DFT results

## Th3Rh3AlGa2 [Amm2]
PET-MAD-S 1.6 (machine-learned potential) results
polycrystalline transverse sound velocity: 1.919 km s⁻¹
Debye characteristic temperature from elastic data: 234.9 K

## orthorhombic Fe4 Pd1 Pt3 [Cmmm, No. 65], Ni dopant on a Pt site (NiPt) (next to 8 Fe, 2 Pd and 2 Pt), with 16.7% nickel
GGA-PBE results
unit-cell edge length a: 5.401 Å
cell length b: 10.78 Å
cell length c: 3.752 Å
average nearest-neighbor distance at the 12-coordinate dopant site: 2.646 Å
change in cell volume per atom: -2.150 %

## rock salt nickel oxide (0 0 1), 10.2 Å thick film
GGA-PBE results
remark: not the ground state; doubtful
calculated band gap: 0.00 eV
expt.: bulk NiO (rocksalt (cubic), Fm-3m): band gap = 4.3 eV

## BaSnS2 [P21/c], (010) surface, 12.5 Å film
GGA-PBE results
electron affinity χ: 2.06 eV

## trigonal ordered In0.5Al0.5N [P3m1, No. 156]
PBE0@PBE results
calculated max. energy gap near E_F: 2.726 eV
calculated gap between the highest occupied and lowest unoccupied levels: 2.726 eV
expt.: In0.5Al0.5N (alloy, wurtzite, P63mc): optical gap = 2.56 eV (film, sputtered on sapphire, degenerate n-type 10^20-10^21 cm-3, Burstein-Moss shifted)

## rhombohedral Cd1 Mg2 O3 [R3, No. 146]
mBJ results
electron effective mass m*: 0.42 m_e

## InGaAl2N4 [Cm], (010) surface, 8.1 Å film
LDA results
ionization potential: 5.70 eV

## HgZnS2 [P3m1], As substituting for S (site 1 of 6), 1 in 18
r²SCAN results
substitution energy E_sub: 1.73 eV

## vacancy-ordered double perovskite cesium hexabromostannate
PET-OMat-S (machine-learned potential) results
volume: 39.8 Å³ per atom

## trigonal Mo2 S8 Ta1 W1 [P3m1, No. 156]
LAK results
remark: doubtful: it includes the strain energy of another functional's geometry
heat of formation: -0.98 eV/atom

## trigonal Mo1 Se3 Ta1 Te1 [P3m1, No. 156], Nb dopant on a Mo site (NbMo), 1 out of 4
r²SCAN results
remark: doubtful: it includes the strain energy of another functional's geometry
substitution energy E_sub: -0.64 eV

## orthorhombic ordered SnS1.5Te0.5 [Ima2, No. 46], Cl dopant on a S site (ClS) (site 2 of 2), with 8.33% chlorine
GGA-PBE results
unit-cell edge length a: 7.905 Å
cell length b: 10.80 Å
cell length c: 7.618 Å
average nearest-neighbor distance at the 3-coordinate dopant site: 2.850 Å
change in cell volume per atom: 1.309 %

## rhombohedral Al1 Ga1 P1 Sb1 [R3m, No. 160]
PBEsol+D3(BJ) results
remark: doubtful: the gap is so narrow that the bands may be inverted
electron effective mass m*: 0.14 m_e

## hexagonal Au1 Zn1 [P6_3/mmc, No. 194]
GGA-PBEsol results
DOS near E_F (about ±0.2 eV): 0.259 states/eV per atom
average band velocity magnitude at E_F: 10.57 10⁵ m/s

## Ta3NbP4 [C2]
HSEsol results
calculated band gap: 0.00 eV

## Al2Cd [I4/mmm], (100) surface, 7.6 Å film
GGA-PBE results
specific surface energy: 0.67 J/m2

## orthorhombic B2 Fe1 Ni1 (0 1 0) [Pmn2_1, No. 31], 10.2 Å thick film
GGA-PBEsol results
remark: doubtful
DOS near E_F (about ±0.2 eV): 0.665 states/eV per atom

## orthorhombic Ni1 Ru1 Si2 (0 1 0) [Pmn2_1, No. 31], 10.9 Å thick film
r²SCAN results
specific surface energy: 2.93 J/m2

## Au2Cu2InSn3 [P3m1]
LDA results
remark: doubtful: it includes the strain energy of another functional's geometry
heat of formation: -0.16 eV/atom

## tetragonal ordered PbS0.5Se0.5 (1 0 0) [P4/nmm, No. 129], 6.4 Å thick film
GGA-PBEsol results
ionization potential: 4.52 eV

## zinc blende cadmium selenide
WC results
calculated band gap: 0.58 eV
expt.: band gap = 1.7 eV (sphalerite, 300 K, direct)

## Hf2Se3S [Cm], sheet, 3 layers
PBE0@PBE results
ionization potential: 6.37 eV

## monoclinic Fe1 P1 Te3 [C2/m, No. 12]
optB86b-vdW results
remark: doubtful: it includes the strain energy of another functional's geometry
heat of formation: -0.01 eV/atom

## orthorhombic Ge1 Ni1 Pd1 Si1 (1 1 0) [Pmm2, No. 25], 7.0 Å thick film
GGA-PBEsol results
work function Φ: 4.83 eV

## orthorhombic ordered In0.6Al0.4As [Imm2, No. 44]
SevenNet-0 (machine-learned potential) results
volume: 27.0 Å³ per atom

## gallium arsenide
GGA-PBE results
arithmetic mean of the Voigt and Reuss shear moduli: 40.03 GPa
Hill-averaged Young's modulus: 98.17 GPa
c11: 97.34 GPa
c12: 40.98 GPa
c44: 50.64 GPa
polycrystalline transverse sound velocity: 2.813 km s⁻¹
expt.: shear modulus = 46.6 GPa, Young's modulus = 116 GPa, C11 = 121.1 GPa, C12 = 53.8 GPa (zincblende, 300 K, recommended value), C44 = 59.52 GPa (single crystal, 298 K), transverse speed of sound = 3.35 km/s (single crystal, 300 K, piezoelectrically active shear mode)

## SiO2 [I-4]
Vashishta (force field) results
volume: 15.3 Å³ per atom
expt.: SiO2 (P3221): volume = 13.03 Å³/atom (diffraction)

## monoclinic Li3 Pd1 Pt6 [Pm, No. 6]
GGA-PBEsol results
calculated band gap: 0.00 eV

## monoclinic silicon carbide [Cm, No. 8], Al dopant on a Si site (AlSi) (site 6 of 6), 1 out of 12
HSE results
remark: doubtful
net spin magnetisation per cell: 0.249 Bohr magnetons
maximum local spin moment: 0.039 Bohr magnetons

## orthorhombic Fe3 Mn1 Ni2 Pt2 [Pmmm, No. 47]
GGA-PBEsol results
unit-cell edge length a: 3.558 Å
cell length b: 3.715 Å
cell length c: 7.482 Å

## β-MoB2 [R-3m], neutral H interstitial, 24-atom cell
GGA-PBE results
DOS near E_F (about ±0.4 eV): 0.276 states/eV per atom

## CuAl2-type diiron boride
BLYP results
net magnetic moment μ: 1.12 μB per atom
expt.: saturation moment per atom = 1.27 μB (CuAl2 type)